- hexagonal Mg1 Se1 Sn1 Te1 (space group #187), external pressure of 1.5 GPa: LDA electronic density of states near the Fermi level (within about 0.2 eV) 0.514 states/eV per atom
- YInAl2N4 (space group Pmmm): PBEsol average volume per atom 11.3 Å³/atom
- hexagonal cobalt arsenide (space group #194): PBEsol electronic density of states near the Fermi level (within about 0.2 eV) 0.629 states/eV per atom, average electron speed at the Fermi level 4.831 10⁵ m/s
- trigonal Al2 As1 P1 (space group #156), under biaxial strain of -4.5% in the (11-20) plane: PBE+D3 hole conductivity effective mass (directional harmonic mean) 0.389 m_e, energy difference ΔE with respect to the unstrained lattice 42.90 meV/atom, mean in-plane stress σ_∥ (positive = tensile) -6.759 GPa
- Fe3NiB2 (space group Fmm2), +2.4% shear strain between [100] and [010]: PBEsol electronic density of states near the Fermi level (within about 0.2 eV) 0.748 states/eV per atom, spin polarization P close to the Fermi level -17.66 %, maximum site-projected spin moment 1.970 μ_B, energy difference ΔE with respect to the unstrained lattice 2.170 meV/atom, shearing stress (τ) 3.344 GPa
- tetragonal Au1 I1 O4 (space group #121): PBE+D3(BJ) (remark: doubtful) enthalpy of formation 0.08 eV per atom
- monoclinic rubidium molybdate (space group #12): PBEsol0 computed band gap 6.67 eV
- Rh (space group Fm-3m): rSCAN electronic density of states near the Fermi level (within about 0.2 eV) 1.258 states/eV per atom, average electron speed at the Fermi level 6.336 10⁵ m/s, Voigt–Reuss–Hill shear modulus 163.0 GPa, E_Hill 410.1 GPa, elastic stiffness constant C11 445.7 GPa, elastic stiffness constant C12 201.1 GPa; vs experimental value: shear modulus 147 GPa (fcc), Young's modulus 386.4 GPa (fcc, annealed), C11 412.6 GPa (single crystal, 300 K), C12 194 GPa (single crystal)